Simulation summary

Task: estimate the PBEsol+D3(BJ) result for magnesium silicon arsenide (space group No. 33).
Answer: calculated smallest direct gap 1.370 eV
In the lab, MgSiAs2 (I-42d) shows a band gap of 1.83 eV.

Q: What does r²SCAN+D3(BJ) give for orthorhombic SiS2 (space group Ibam)?
A: The calculated smallest direct gap is 3.388 eV.

Q: What does revTPSS give for the indium scandium aluminum nitride In₂ScAlN₄ (space group No. 6) (biaxially strained by +3% in the (100) plane)?
A: The calculated smallest direct gap is 0.863 eV.

Q: What does GW (G0W0 from PBE) give for RbCdScN2 (space group P-4m2) (on the lattice of RbMgScN2)?
A: The calculated smallest direct gap is 2.095 eV.

Task: estimate the DFT (PBEsol) result for γ-Ca2SiO4 (space group Pnma) (+2% biaxial strain in the (100) plane).
Answer: calculated smallest direct gap 4.244 eV

Task: estimate the PBE0 result for the indium gallium telluride InGaTe₂ (space group No. 187).
Answer: calculated smallest direct gap 1.602 eV

Q: What does HSE06@PBE give for GaAlPAs (space group No. 160)?
A: The calculated smallest direct gap is 2.116 eV.

Q: What does HSE06@PBE give for GeSi₉ (space group No. 8) (uniaxially strained by -1% along [010])?
A: The calculated smallest direct gap is 1.484 eV.

Q: What does hybrid DFT (HSE06) give for NaCsSe (space group P4/nmm)?
A: The calculated smallest direct gap is 2.446 eV.

Q: What does PBE0 give for RbNaH2 (space group P4/mmm)?
A: The calculated smallest direct gap is 3.734 eV.

Q: What does HSE06@PBE give for zirconium(IV) silicate (space group No. 65)?
A: The calculated smallest direct gap is 3.345 eV.

Task: estimate the HSE06@PBE result for the indium gallium aluminum nitride InGaAl₂N₄ (space group No. 82) (external pressure of 10 GPa).
Answer: calculated smallest direct gap 3.653 eV